Calculated properties

Within vdW-DF3-opt2, tetragonal ScPt2Au in P4/mmm, tetragonal is found to have a DOS near EF (about ±0.2 eV) of 0.138 states/eV per atom.

orthorhombic La2Ag3Pd in Pmm2, orthorhombic was studied in vdW-DF-cx, where its enthalpy of formation equals -0.38 eV per atom.

Within PET-MAD-S 1.6 (machine-learned potential), orthorhombic CdZn3S3Se in Amm2, orthorhombic is found to have a mean atomic volume of 21.7 Å3/atom.

Within MS1, orthorhombic Pd4NiAuSn2 in Pmmm, orthorhombic (remark: doubtful: it includes the strain energy of another functional's geometry) is found to have an enthalpy of formation of -0.40 eV per atom.

Within PBEsol, RbCrI3 in C2/m (spins ferromagnetic) is found to have a mean atomic volume of 35.9 Å3/atom. Experimentally, RbCrI3 (C2) has a volume of 37.65 Å³/atom (diffraction).

tetragonal CaAgAsS4 in I-4, tetragonal (ordered I-4 structure with 100% unlike-atom pairs) was studied in PET-MAD-S 1.6 (machine-learned potential) (remark: doubtful: it relaxed to a cell whose proportions differ from the given one's by over 8%), where its mean atomic volume equals 27.3 Å3/atom.

Within PET-OMat-S (machine-learned potential), rhombohedral Pt2AuSn4 in R-3m, rhombohedral (biaxial ε∥ = +1%, (0001) plane) is found to have a strain energy per atom of 1.868 meV per atom and an average in-plane stress (σxx + σyy)/2 (tensile > 0) of 1.302 GPa.

monoclinic Mg2Ge2As3P in C2, monoclinic was studied in MACE-MPA-0 (machine-learned potential), where its bulk modulus K equals 59 GPa.

tetragonal LaIrPtSi2 in P4/nmm, tetragonal was studied in r2SCAN, where its computed bandgap energy equals 0.00 eV.

Within PET-OMat-S (machine-learned potential), trigonal Ni4Cu5Sn3 in P3m1, trigonal (biaxial ε∥ = +1%, (11-20) plane) is found to have a strain energy per atom of 1.707 meV per atom and an average in-plane stress (σxx + σyy)/2 (tensile > 0) of 1.980 GPa.

monoclinic Zr6SiGe5 in C2, monoclinic was studied in GAM, where its mean atomic volume equals 18.1 Å3/atom.

ZrZnPbAl in Pmmm was studied in GAM, where its mean atomic volume equals 19.9 Å3/atom.

Within PBEsol, monoclinic BaTeBr6 in C2/m, monoclinic is found to have a density of 4.343 g/cm^3, a mean nearest-neighbor separation of 2.785 Å, a cell parameter a of 8.631 Å, a unit-cell parameter b of 9.409 Å, a cell parameter along the c axis of 7.957 Å and a cell angle beta (conventional cell) of 118.3 °.

Within PBEsol, rhombohedral MoTe2F in R-3m, rhombohedral (in the CrTe2F lattice) is found to have a computed bandgap energy of 0.00 eV.

tetragonal RbCl2 in I4/mmm, tetragonal was studied in r2SCAN, where its electron effective mass equals 1.50 m_0.

Within evGW0@r2SCAN, rhombohedral rubidium azide in R-3m, rhombohedral is found to have a computed Eg (direct) of 7.455 eV.